| formula | symmetry | case | functional | atomic volume [Å3/atom] | experiment |
|---|---|---|---|---|---|
| BeHg3Te4 | P-43m | - | DFT (r2SCAN) | 31.8 | - |
| RbNa2CuO2 | Pnnm | - | LDA+U | 16.7 | - |
| Ti5Ge | Cmmm | - | PET-OMat-S (machine-learned potential) | 16.5 | - |
| tantalum pentoxide | Cmmm | (100) biaxial strain, ε = +2.4% | r²SCAN+rVV10 | 14.1 | unstrained Ta2O5 (Pmmm): volume = 12.73 Å³/atom (diffraction) |
| L21 NbRu2Al | - | +0.5% axial strain in the [111] direction | SevenNet-0 (machine-learned potential) | 14.9 | unstrained NbRu2Al (Fm-3m): volume = 14.43 Å³/atom (diffraction) |
| LaPdNiZn | R3m | - | SevenNet-l3i5 (machine-learned potential) | 19.5 | - |
| KLiS | P-6m2 | - | WC | 22.7 | - |
| Sr5Bi2O2 | P4/mmm | - | optB86b-vdW | 28.7 | - |